Computed values

When VMnCa2O6 (P-1) is calculated with r²SCAN+U, the volume is 10.9 Å³/atom.
When NpSc3Rb3S8 (R-3m) is calculated with r²SCAN+rVV10, the volume is 26.0 Å³/atom.
As measured, KH3F4 (R-3c) has a volume of 11.86 Å³/atom (diffraction). When KH3F4 (R-3c) is calculated with r²SCAN, the volume is 11.5 Å³/atom.
We ran r²SCAN on FeTi10As5 (I422) and found that its volume is 15.4 Å³/atom.
We ran r²SCAN on Li3USn2S6 (C2/m) and found that its volume is 21.6 Å³/atom.
When HfGaCl5 (C2/c) is calculated with r²SCAN+rVV10, the volume is 28.4 Å³/atom.
Experiment gives C8H16N2O12Se2V2 (P-1) a volume of 10.04 Å³/atom (100 K, diffraction). We ran r²SCAN+rVV10 on C8H16N2O12Se2V2 (P-1) and found that its volume is 9.7 Å³/atom.
When TlNpSnBr6 (P-31c) is calculated with r²SCAN+U, the volume is 39.3 Å³/atom.